compound	symmetry	case	method	calculated bandgap [eV]	experimental value
tetragonal Ge2ZrSnO6	#123	-	HSE06@PBE	2.9	-
trigonal Ga2PAs	#156	-	WC	0.9	Ga2PAs (alloy, F-43m): band gap = 2.0 eV (300 K)
tetragonal tin dioxide	#137	-	GW (G0W0 from PBE)	2.0	SnO2 (phase not stated): band gap = 3.5 eV (before swift heavy ion irradiation)
BaGaBO3F2	P-62c	on the lattice of BaAlBO3F2	PBEsol0	8.0	-
rhombohedral cesium thallium lead fluoride (CsTlPb2F6)	#146	+1% biaxial strain in the (0001) plane, other dimensions held	PBE0@PBE	5.3	-
Li3FeN2	Ibam	-1% uniaxial strain along [010]	PBEsol	0.0	-
cubic Ca2SbPO6	#225	-	PBE0@PBE	3.7	-
trigonal magnesium silicon nitride	#156	-	HSE06	2.7	MgSiN2 (Pna21): band gap = 5.6 eV (X-ray emission and absorption)
orthorhombic tungsten titanium oxide (WTiO4)	#65	at 6 GPa	r2SCAN	0.0	-
tetragonal water	#102	-	HSE06@PBE	7.7	H2O (ice, P63/mmc): optical gap = 7.4 eV (ultraviolet absorption edge)
2H-copper scandium oxide	-	-	HSEsol	3.7	CuScO2 (phase not stated): optical gap = 3.3 eV
trigonal Zn2SSe	#156	-	HSE06@PBE	2.3	-